Calculated properties

We ran r2SCAN meta-GGA on W23Si44Bi8As2 [C2/m] and found that its calculated density is 9.81 g/cm³, its decomposition energy (negative if stable) is 39 meV per atom, its cohesive energy is 5.59 eV atom⁻¹ and its N(EF) is 0.10 per eV per atom.

When Nb5Ba3O14N [P2] is calculated with r2SCANh, the volume is 14.1 Å³ per atom.

We ran r2SCAN meta-GGA on Sr4Ca5MgTe10 [R-3m] and found that its net magnetic moment μ is 0.00 μB/atom.

When a (111) slab of chalcopyrite zinc germanium dinitride is calculated with r2SCAN meta-GGA (remark: may be polar), the specific surface energy is 2.38 J/m².

When ScAl7N8 [P3m1] is calculated with r2SCAN meta-GGA, the shear modulus G is 111 GPa and the elastic modulus is 280 GPa.

When Ti3Li2N4 [R-3m] is calculated with r2SCAN meta-GGA, the minimum plasma energy over polarizations is 1.10 eV, the middle principal plasma frequency normalised by the highest is 1, the solar absorptance of a flat surface is 48 %, the luminous transmittance in daylight (10 nm film) is 75 %, the localized surface plasmon resonance quality factor −ε1/ε2 at 633 nm is 0.00 and the R(633 nm) is 23 %.

We ran HSE06 hybrid DFT on GaCsP2 [P2_1/c] and found that its theoretical band gap is 2.54 eV.

We ran r2SCAN meta-GGA on SnGeTe2 [R3m] and found that its volume is 33.0 Å³ per atom.

We ran GGA-PBEsol on a (10-14) slab of Rh3Ru [R-3m] and found that its work function Φ is 5.23 eV.

When CsBa2NiO4 [P4/mbm] is calculated with r2SCAN+U, the incompressibility is 59 GPa.

We ran r2SCAN+rVV10 on V2SnBaO7 [Pc] and found that its calculated density is 4.54 g/cm³, its decomposition energy (negative if stable) is 82 meV per atom and its cohesive energy is 5.85 eV atom⁻¹.

We ran r2SCAN meta-GGA on Li5B6C6 [P-31m] (spin-orbit: if heavy) and found that its electrical resistivity of a square nanowire 8 nm wide at 300 K (r2SCAN, with any SOC correction) is 36.7 micro-ohm cm.

When Er2Mo2O7 [I41/a] is calculated with r2SCAN+U, at 300 K with vibrations, the finite-temperature volume V at 300 K (r²SCAN+U, vibrations included) is 12.31 Å³ per atom.

We ran strained cells' stresses (r2SCAN) on RhSbTe [P213] (temperature: 600, bands: hse06, carriers: electrons, doping: 19) and found that its longitudinal modulus M passed to AMSET is 210 GPa.

We ran HSE06 hybrid DFT on Pt3SeS2 [C2/c] and found that its theoretical band gap is 1.55 eV.

When a (01-2) slab of Zr3Y4O12 [P-1] is calculated with r2SCAN meta-GGA, the specific surface energy is 0.99 J/m².

When Ta3Ti2Ca4N9 [P-3m1] is calculated with r2SCAN meta-GGA, the shear modulus G is 159 GPa and the elastic modulus is 383 GPa.

We ran r2SCAN meta-GGA on Au4Bi7YO18 [P1] and found that its volume is 15.2 Å³ per atom.

We ran r2SCAN+rVV10 on Au3PtK3 [Cmcm] and found that its ΔEf is -0.22 eV atom⁻¹.

When inverse trirutile WCr2O6 is calculated with r2SCAN+U, the maximum local magnetic moment is 2.40 μB, the net magnetization is 0.00 T and the energy of the lowest non-ferromagnetic order relative to the ferromagnetic state is -10 meV per magnetic atom. Experimentally, it has an ordered moment of 2.1 μB (tetragonal, for Cr, neutron diffraction).

We ran r2SCAN+rVV10 on a (11-20) slab of HgGeTe [P3m1] and found that its work function Φ is 4.55 eV.

We ran r2SCAN with the gap of HSE06, with independent particles on LiAlSi [F-43m] and found that its film extinction coefficient at 365 nm is 3.80 and its film refractive index at 365 nm is 5.46.

When a (113) slab of Ru4TaZr2Er [P4/mmm] is calculated with r2SCAN meta-GGA, the specific surface energy is 2.30 J/m².

When BaIr2Si2 [P21/c] is calculated with r2SCAN meta-GGA, the net magnetic moment μ is 0.00 μB/atom.

When thorium disilicide (ThSi2) [I4_1/amd] is calculated with r2SCAN meta-GGA, the volume is 20.5 Å³ per atom. Experiment gives it a volume of 20.35 Å³/atom (diffraction).

When Ba4PtP2 [I-42d] (temperature: 600, bands: hse06, carriers: electrons, doping: 19) is calculated with r2SCAN's bands fitted to HSE06's (with spin-orbit coupling), the electronic band gap used (HSE06 hybrid functional, spin-orbit effects included) is 1.13 eV.

When mercury(I) tungstate (Hg2WO4) [P2_1/c] is calculated with HSE06 hybrid DFT, the theoretical lowest direct bandgap is 3.46 eV, the theoretical band gap in the presence of spin-orbit coupling is 3.34 eV, the calculated density is 8.72 g/cm³ and the decomposition energy (negative if stable) is 6 meV per atom.

We ran GGA-PBEsol on a (331) slab of InNiSc2 [Fm-3m] (spin polarisation off) and found that its specific surface energy is 1.17 J/m².

We ran r2SCAN+U on Na2Cu3Se4O12 [P-1] and found that its theoretical band gap is 1.81 eV.

We ran r2SCANh on ZnBeP4 [P2_12_12_1] and found that its theoretical band gap is 1.87 eV.

When NiGe4As2 [Pnma] is calculated with r2SCAN meta-GGA, the volume is 19.6 Å³ per atom.

When Nb4Ca3KO12 [Im-3] is calculated with r2SCAN meta-GGA, the photon-energy span of the optically clear window above the lowest-lying plasmon mode is 2.62 eV, the bandwidth of hyperbolic dispersion is 0.00 eV, the CIELAB chroma C*ab is 56, the lightness in CIE L*a*b* colour space is 25, the a* (CIE 1976 L*a*b*) is 56 and the b* value is -4.